First-principles data

Compound & Symmetry & System & Method & Result & observed \\
\hline
NaTaO3 & R-3 & - & PBEsol, harmonic & lowest optical phonon at Γ (negative if imaginary) by PBEsol 112 cm⁻¹; highest phonon at Γ without the LO shift by PBEsol 780 cm⁻¹; lowest phonon among the waves that double the cell (negative if imaginary) by PBEsol 45 cm⁻¹; most imaginary phonon (negative, or 0 if there is none) by PBEsol 0 cm⁻¹; top of the phonon spectrum by PBEsol 791 cm⁻¹; mean phonon frequency by PBEsol 344 cm⁻¹ & - \\
Cs2AgTeCl & P-6m2 & element: Ag & PBEsol, harmonic & lowest optical phonon at Γ (negative if imaginary) by PBEsol 42 cm⁻¹; highest phonon at Γ without the LO shift by PBEsol 140 cm⁻¹; lowest phonon among the waves that double the cell (negative if imaginary) by PBEsol 21 cm⁻¹; most imaginary phonon (negative, or 0 if there is none) by PBEsol 0 cm⁻¹; top of the phonon spectrum by PBEsol 154 cm⁻¹; mean phonon frequency by PBEsol 76 cm⁻¹ & - \\
rubidium gold selenide RbAuSe & #63 & element: Rb & PBEsol, harmonic & lowest optical phonon at Γ (negative if imaginary) by PBEsol 9 cm⁻¹; highest phonon at Γ without the LO shift by PBEsol 235 cm⁻¹; lowest phonon among the waves that double the cell (negative if imaginary) by PBEsol -10 cm⁻¹; most imaginary phonon (negative, or 0 if there is none) by PBEsol -10 cm⁻¹; top of the phonon spectrum by PBEsol 241 cm⁻¹ & - \\
K2NaSb & F-43m & element: Na & PBEsol, harmonic & lowest optical phonon at Γ (negative if imaginary) by PBEsol 77 cm⁻¹; highest phonon at Γ without the LO shift by PBEsol 133 cm⁻¹; lowest phonon among the waves that double the cell (negative if imaginary) by PBEsol 34 cm⁻¹; most imaginary phonon (negative, or 0 if there is none) by PBEsol 0 cm⁻¹; top of the phonon spectrum by PBEsol 164 cm⁻¹; mean phonon frequency by PBEsol 96 cm⁻¹ & - \\
CaHfO3 & R3c & - & PBEsol, harmonic & lowest optical phonon at Γ (negative if imaginary) by PBEsol 159 cm⁻¹; highest phonon at Γ without the LO shift by PBEsol 782 cm⁻¹; lowest phonon among the waves that double the cell (negative if imaginary) by PBEsol 81 cm⁻¹; most imaginary phonon (negative, or 0 if there is none) by PBEsol 0 cm⁻¹; top of the phonon spectrum by PBEsol 782 cm⁻¹; mean phonon frequency by PBEsol 320 cm⁻¹ & - \\
KLaO$_4$ & #122 & - & PBEsol, harmonic & lowest optical phonon at Γ (negative if imaginary) by PBEsol -41 cm⁻¹; highest phonon at Γ without the LO shift by PBEsol 873 cm⁻¹; lowest phonon among the waves that double the cell (negative if imaginary) by PBEsol -43 cm⁻¹; most imaginary phonon (negative, or 0 if there is none) by PBEsol -43 cm⁻¹; top of the phonon spectrum by PBEsol 873 cm⁻¹ & - \\
Ba-Al compound Ba$_5$Al$_{12}$ & #71 & - & PBEsol, harmonic & lowest optical phonon at Γ (negative if imaginary) by PBEsol 39 cm⁻¹; highest phonon at Γ without the LO shift by PBEsol 336 cm⁻¹; lowest phonon among the waves that double the cell (negative if imaginary) by PBEsol 11 cm⁻¹; most imaginary phonon (negative, or 0 if there is none) by PBEsol 0 cm⁻¹; top of the phonon spectrum by PBEsol 336 cm⁻¹; mean phonon frequency by PBEsol 164 cm⁻¹ & - \\
BaAg2S2 & P-3m1 & element: Ba & PBEsol, harmonic & lowest optical phonon at Γ (negative if imaginary) by PBEsol 54 cm⁻¹; highest phonon at Γ without the LO shift by PBEsol 258 cm⁻¹; lowest phonon among the waves that double the cell (negative if imaginary) by PBEsol 20 cm⁻¹; most imaginary phonon (negative, or 0 if there is none) by PBEsol 0 cm⁻¹; top of the phonon spectrum by PBEsol 267 cm⁻¹; mean phonon frequency by PBEsol 130 cm⁻¹ & - \\
lithium erbium bismuth telluride Li$_2$ErBiTe$_4$ & #166 & - & PBEsol, harmonic & lowest optical phonon at Γ (negative if imaginary) by PBEsol 28 cm⁻¹; highest phonon at Γ without the LO shift by PBEsol 266 cm⁻¹; lowest phonon among the waves that double the cell (negative if imaginary) by PBEsol 19 cm⁻¹; most imaginary phonon (negative, or 0 if there is none) by PBEsol 0 cm⁻¹; top of the phonon spectrum by PBEsol 266 cm⁻¹; mean phonon frequency by PBEsol 113 cm⁻¹ & - \\
LuPaO4 & I41/amd & - & PBEsol, harmonic & lowest optical phonon at Γ (negative if imaginary) by PBEsol 110 cm⁻¹; highest phonon at Γ without the LO shift by PBEsol 663 cm⁻¹; lowest phonon among the waves that double the cell (negative if imaginary) by PBEsol 72 cm⁻¹; most imaginary phonon (negative, or 0 if there is none) by PBEsol 0 cm⁻¹; top of the phonon spectrum by PBEsol 663 cm⁻¹; mean phonon frequency by PBEsol 320 cm⁻¹ & - \\
Fe2V4O13 & P4/mmm & - & PBEsol, harmonic & lowest optical phonon at Γ (negative if imaginary) by PBEsol -29 cm⁻¹; highest phonon at Γ without the LO shift by PBEsol 953 cm⁻¹; lowest phonon among the waves that double the cell (negative if imaginary) by PBEsol -29 cm⁻¹; most imaginary phonon (negative, or 0 if there is none) by PBEsol -29 cm⁻¹; top of the phonon spectrum by PBEsol 993 cm⁻¹ & - \\
La3SbSe2 & P63/mmc & - & PBEsol, harmonic & lowest optical phonon at Γ (negative if imaginary) by PBEsol 40 cm⁻¹; highest phonon at Γ without the LO shift by PBEsol 174 cm⁻¹; lowest phonon among the waves that double the cell (negative if imaginary) by PBEsol 22 cm⁻¹; most imaginary phonon (negative, or 0 if there is none) by PBEsol 0 cm⁻¹; top of the phonon spectrum by PBEsol 174 cm⁻¹; mean phonon frequency by PBEsol 119 cm⁻¹ & - \\
potassium thallium silver sulfide K$_2$TlAg$_3$S$_3$ & #63 & - & PBEsol, harmonic & lowest optical phonon at Γ (negative if imaginary) by PBEsol 18 cm⁻¹; highest phonon at Γ without the LO shift by PBEsol 340 cm⁻¹; lowest phonon among the waves that double the cell (negative if imaginary) by PBEsol 10 cm⁻¹; most imaginary phonon (negative, or 0 if there is none) by PBEsol 0 cm⁻¹; top of the phonon spectrum by PBEsol 354 cm⁻¹; mean phonon frequency by PBEsol 129 cm⁻¹ & - \\
mercury osmium oxide HgOs$_3$O$_9$ & #191 & - & PBEsol, harmonic & lowest optical phonon at Γ (negative if imaginary) by PBEsol -29 cm⁻¹; highest phonon at Γ without the LO shift by PBEsol 769 cm⁻¹; lowest phonon among the waves that double the cell (negative if imaginary) by PBEsol -66 cm⁻¹; most imaginary phonon (negative, or 0 if there is none) by PBEsol -66 cm⁻¹; top of the phonon spectrum by PBEsol 878 cm⁻¹ & - \\
titanium monohydride (TiH) & #225 & - & PBEsol, harmonic & lowest optical phonon at Γ (negative if imaginary) by PBEsol 932 cm⁻¹; highest phonon at Γ without the LO shift by PBEsol 932 cm⁻¹; lowest phonon among the waves that double the cell (negative if imaginary) by PBEsol 158 cm⁻¹; most imaginary phonon (negative, or 0 if there is none) by PBEsol -45 cm⁻¹; top of the phonon spectrum by PBEsol 962 cm⁻¹ & - \\
brannerite-type thorium titanate & - & element: Th & PBEsol, harmonic & lowest optical phonon at Γ (negative if imaginary) by PBEsol 107 cm⁻¹; highest phonon at Γ without the LO shift by PBEsol 751 cm⁻¹; lowest phonon among the waves that double the cell (negative if imaginary) by PBEsol 35 cm⁻¹; most imaginary phonon (negative, or 0 if there is none) by PBEsol 0 cm⁻¹; top of the phonon spectrum by PBEsol 799 cm⁻¹; mean phonon frequency by PBEsol 356 cm⁻¹ & highest zone-centre phonon = 765 cm⁻¹ (brannerite (monoclinic), ceramic, Raman spectroscopy) \\
Ra2CeO4 & I4/mmm & - & PBEsol, harmonic & lowest optical phonon at Γ (negative if imaginary) by PBEsol 31 cm⁻¹; highest phonon at Γ without the LO shift by PBEsol 471 cm⁻¹; lowest phonon among the waves that double the cell (negative if imaginary) by PBEsol -94 cm⁻¹; most imaginary phonon (negative, or 0 if there is none) by PBEsol -94 cm⁻¹; top of the phonon spectrum by PBEsol 685 cm⁻¹ & - \\
rubidium lanthanum hafnium oxide RbLaHf$_2$O$_6$ & #123 & - & PBEsol, harmonic & lowest optical phonon at Γ (negative if imaginary) by PBEsol -68 cm⁻¹; highest phonon at Γ without the LO shift by PBEsol 766 cm⁻¹; lowest phonon among the waves that double the cell (negative if imaginary) by PBEsol -144 cm⁻¹; most imaginary phonon (negative, or 0 if there is none) by PBEsol -144 cm⁻¹; top of the phonon spectrum by PBEsol 841 cm⁻¹ & - \\
potassium cadmium telluride K$_2$Cd$_3$Te$_4$ & #132 & element: K & PBEsol, harmonic & lowest optical phonon at Γ (negative if imaginary) by PBEsol 11 cm⁻¹; highest phonon at Γ without the LO shift by PBEsol 164 cm⁻¹; lowest phonon among the waves that double the cell (negative if imaginary) by PBEsol 4 cm⁻¹; most imaginary phonon (negative, or 0 if there is none) by PBEsol 0 cm⁻¹; top of the phonon spectrum by PBEsol 164 cm⁻¹; mean phonon frequency by PBEsol 83 cm⁻¹ & - \\
LiLaC$_2$N$_4$ & #140 & - & PBEsol, harmonic & lowest optical phonon at Γ (negative if imaginary) by PBEsol 96 cm⁻¹; highest phonon at Γ without the LO shift by PBEsol 2050 cm⁻¹; lowest phonon among the waves that double the cell (negative if imaginary) by PBEsol -21 cm⁻¹; most imaginary phonon (negative, or 0 if there is none) by PBEsol -21 cm⁻¹; top of the phonon spectrum by PBEsol 2204 cm⁻¹ & - \\
thallium gold sulfide TlAuS$_2$ & #127 & element: Tl & PBEsol, harmonic & lowest optical phonon at Γ (negative if imaginary) by PBEsol -19 cm⁻¹; highest phonon at Γ without the LO shift by PBEsol 323 cm⁻¹; lowest phonon among the waves that double the cell (negative if imaginary) by PBEsol -14 cm⁻¹; most imaginary phonon (negative, or 0 if there is none) by PBEsol -19 cm⁻¹; top of the phonon spectrum by PBEsol 336 cm⁻¹ & - \\
lithium barium indium antimonide LiBaInSb$_2$ & #119 & element: Ba & PBEsol, harmonic & lowest optical phonon at Γ (negative if imaginary) by PBEsol 61 cm⁻¹; highest phonon at Γ without the LO shift by PBEsol 284 cm⁻¹; lowest phonon among the waves that double the cell (negative if imaginary) by PBEsol 30 cm⁻¹; most imaginary phonon (negative, or 0 if there is none) by PBEsol 0 cm⁻¹; top of the phonon spectrum by PBEsol 297 cm⁻¹; mean phonon frequency by PBEsol 124 cm⁻¹ & - \\
Ru-Zr-In compound Ru$_2$ZrIn & #225 & - & PBEsol, harmonic & lowest optical phonon at Γ (negative if imaginary) by PBEsol 152 cm⁻¹; highest phonon at Γ without the LO shift by PBEsol 189 cm⁻¹; lowest phonon among the waves that double the cell (negative if imaginary) by PBEsol 90 cm⁻¹; most imaginary phonon (negative, or 0 if there is none) by PBEsol 0 cm⁻¹; top of the phonon spectrum by PBEsol 228 cm⁻¹; mean phonon frequency by PBEsol 158 cm⁻¹ & - \\
In-Bi compound In$_2$Bi & #166 & - & PBEsol, harmonic & lowest optical phonon at Γ (negative if imaginary) by PBEsol 19 cm⁻¹; highest phonon at Γ without the LO shift by PBEsol 136 cm⁻¹; lowest phonon among the waves that double the cell (negative if imaginary) by PBEsol -7 cm⁻¹; most imaginary phonon (negative, or 0 if there is none) by PBEsol -7 cm⁻¹; top of the phonon spectrum by PBEsol 140 cm⁻¹ & - \\